Calculated properties

With PBEsol, we obtain for tetragonal Ni4Zn (100) (I4/m) (8.3 Å film) a calculated electronic band gap of 0.00 eV.
With r²SCAN, we obtain for Al substituting for Zn in tetragonal MnNi6Zn (P4/mmm) (1 in 4) (remark: doubtful) a ΔE_sub of -1.22 eV.
Calculations on monoclinic Cs2K2OsO4 (010) (C2/m) (9.6 Å film) with r2SCAN+D3(BJ) yield a maximum site-projected spin moment of 0.959 μB.
Calculations on monoclinic In2Al3PAs4 (010) (Cm) (8.2 Å film) with HSE06 yield a calculated electronic band gap of 1.87 eV.
Calculations on MgLa9Sn2 (P4/mmm) with HSE06 (remark: doubtful: the average over energy may be far from the value at the Fermi level itself, and can even change the other way) yield a density of states within about 0.4 eV of the Fermi energy of 1.050 states/eV per atom.
With N12-SX, we obtain for a 2D sheet of monoclinic Al2Se5 (C2/m) (1 layer) a calculated electronic band gap of 2.41 eV.
Calculations on hexagonal Nb7Ru6B8 (P6/m) with HSE06 yield a density of states within about 0.4 eV of the Fermi energy of 0.275 states/eV per atom.
Calculations on a 2D sheet of rhombohedral Bi2PoSe2 (R3m) (3 layers) with PET-MAD-S 1.6+D3(BJ) (machine-learned potential) yield a cleavage energy Ecl of 0.47 J/m^2.
With r²SCAN, we obtain for a neutral Mg vacancy in tetragonal MgMn2Pd5 (I4/mmm) (32-atom cell) a density of states within about 0.4 eV of the Fermi energy of 0.363 states/eV per atom, a net spin magnetic moment per cell of 0.000 μB and a maximum site-projected spin moment of 4.208 μB.
Calculations on cubic HfRhPdSn (110) (F-43m) (6.9 Å film) with HSE06 yield a calculated electronic band gap of 0.00 eV.
With MACE-MPA-0 (machine-learned potential), we obtain for tetragonal Ti3In (I4/mmm) a V/N of 18.1 Å³/atom.
Calculations on a 2D sheet of hexagonal BN (5 layers) with LDA yield a calculated Eg (direct) of 4.558 eV. As measured, BN (hexagonal (h-BN), P63/mmc) has a smallest direct gap of 6.4 eV (film, 300 K, photocurrent spectroscopy).
Calculations on orthorhombic GaSF (Pnnm) with HSE06+D3 yield a unit-cell parameter a of 5.089 Å, a b lattice parameter of 11.62 Å and a c of 3.634 Å.
With PBEsol, we obtain for Sn substituting for Sb (site 2 of 3) in In6Ga2As5Sb3 (Cm) (1 in 6) a ΔE_sub of 0.66 eV.
With r²SCAN, we obtain for Sb substituting for Si in cubic CsKSiH6 (F-43m) (1 in 8) a ΔE_sub of 3.31 eV.
Calculations on tetragonal PtNi2 (001) (I4_1/amd) (16.5 Å film) with MEAM (force field) yield a surface energy γ of 2.15 J/m^2.